Al$_2$GaInSb$_4$ (space group No. 156), -2% biaxial strain in the (0001) plane | HSE06 | computed minimum direct band gap 0.696 eV
MoSSe$_3$W (space group No. 156), -3% uniaxial strain along [0001] | rev-vdW-DF2 | computed minimum direct band gap 0.958 eV
AsIn$_2$P (space group No. 156) | HSE06@PBE | computed minimum direct band gap 0.776 eV
InGaSc2N4 (space group P-42m) | HSEsol | computed minimum direct band gap 3.077 eV
bismuth telluride chloride (space group No. 186), +1.5% uniaxial strain along [0001] | HSEsol | computed minimum direct band gap 1.817 eV [lab value: BiTeCl (P63mc): band gap = 0.77 eV (an absorption edge that doping may raise slightly, at 5 K, by infrared transmission, on thin flakes)]
SnGeS4 (space group P2/m), +2.25% shear strain between [010] and [001] | HSE06@PBE | computed minimum direct band gap 1.765 eV
BiSb$_3$Se$_2$Te$_4$ (space group No. 160) | LDA | computed minimum direct band gap 0.169 eV
Ge$_9$Si$_5$ (space group No. 160), -1.6% biaxial strain in the (0001) plane | PBEsol | computed minimum direct band gap 0.772 eV
barium titanium trisulfide (space group No. 160) | HSE03 | computed minimum direct band gap 1.364 eV [lab value: BaTiS3 (quasi-1D hexagonal, P63cm): band gap = 0.35 eV (polarised infrared transmission)]
AlAs$_2$B$_4$N$_3$ (space group No. 8) | GW (G0W0 from PBEsol) | computed minimum direct band gap 2.008 eV
AlInN$_7$Sc$_5$ (space group No. 8), -2.4% biaxial strain in the (001) plane, other dimensions held | PBEsol | computed minimum direct band gap 0.929 eV
Al$_3$InN$_4$ (space group No. 8), +3% uniaxial strain along [010] | HSE06@PBE | computed minimum direct band gap 3.515 eV